NaBiSeTe (R3m) by PBEsol → lowest ω_opt(Γ) (< 0 if imaginary) 76.07 cm⁻¹
BaCdAsF (P4/nmm) by HSE06@PBE → theoretical E_gap 1.64 eV
TiSi (Cmmm) by PBEsol → density of states within about 0.2 eV of the Fermi energy 0.537 states/eV per atom, Voigt–Reuss–Hill shear modulus 59.85 GPa, Hill Young's modulus EH 157.7 GPa; vs experimental value: TiSi (Pnma): Young's modulus = 264 GPa (polycrystal, nanoindentation at 50 mN)
ordered TaGe0.5Si1.5 (Amm2) by PBEsol → mean atomic volume 14.8 Å3/atom
CdO (P4_2/mnm) by PBEsol → mass density 6.260 g cm⁻³, mean nearest-neighbour (NN) spacing 2.166 Å, unit-cell parameter a 6.118 Å, c-axis length 3.640 Å, mean distance d_avg of the 4 nearest atoms from the Cd site 2.198 Å; vs experimental value: CdO (Fm-3m): density = 8.15 g/cm³ (293 K, crystalline)
Hf2Ti2AlN3 (P63/mmc), +2% biaxial strain in the (0001) plane by r2SCAN → lattice strain perpendicular to the (0001) planes -1.357 %
Ni3GeSi2 (Pm), +1% uniaxial strain along [001] by PBEsol → density of states within about 0.4 eV of the Fermi energy 0.309 states/eV per atom
C7Si (P3m1) by PW91 → theoretical direct gap Eg,dir 3.178 eV